We ran r2SCAN meta-GGA on MoSBr (F-43m) and found that its average volume per atom is 21 A^3/atom.
When NaTlSe (Pnma) is calculated with r2SCAN meta-GGA, the average volume per atom is 27 A^3/atom.
When PbSnCl2 (R-3m) is calculated with r2SCAN+rVV10, the average volume per atom is 42 A^3/atom.
We ran r2SCAN meta-GGA on CaCuGe (P-6m2) and found that its average volume per atom is 20 A^3/atom. Measurements on CaCuGe (Pna21) find a volume of 19.46 Å³/atom (diffraction).
We ran r2SCAN meta-GGA on K2AlBiH2 (Imm2) and found that its average volume per atom is 25 A^3/atom.
When CsNbWO6 (Cc) is calculated with HSE06 hybrid DFT, the average volume per atom is 16 A^3/atom.
We ran r2SCAN+rVV10 on germylpotassium (P2_1/m) and found that its average volume per atom is 16 A^3/atom.
We ran r2SCAN+rVV10 on LiAcPo2 (R-3m) and found that its average volume per atom is 36 A^3/atom.
When rutile rhodium(IV) oxide is calculated with DFT (PBEsol), the average volume per atom is 10 A^3/atom.
We ran HSE06 hybrid DFT on LiZnBO3 (C2/c) and found that its average volume per atom is 10 A^3/atom.
When SrIn2P2 (R-3m) is calculated with r2SCAN meta-GGA, the average volume per atom is 26 A^3/atom. Experiment gives SrIn2P2 (P63/mmc) a volume of 25.86 Å³/atom (90 K, diffraction).
When KNb(BO3)2 (R-3c) is calculated with r2SCAN+rVV10, the average volume per atom is 12 A^3/atom.
When Ba3In2MoO9 (P-3m1) is calculated with r2SCAN meta-GGA, the average volume per atom is 14 A^3/atom.
We ran r2SCAN meta-GGA on maslovite (BiPtTe) and found that its average volume per atom is 25 A^3/atom.
We ran r2SCAN meta-GGA on CaMgZr2N4 (R3m) and found that its average volume per atom is 13 A^3/atom.
We ran r2SCAN meta-GGA on NaMgSb (F-43m) and found that its average volume per atom is 28 A^3/atom. When NaMgSb (P4/nmm) is measured, the volume is 27.57 Å³/atom (diffraction).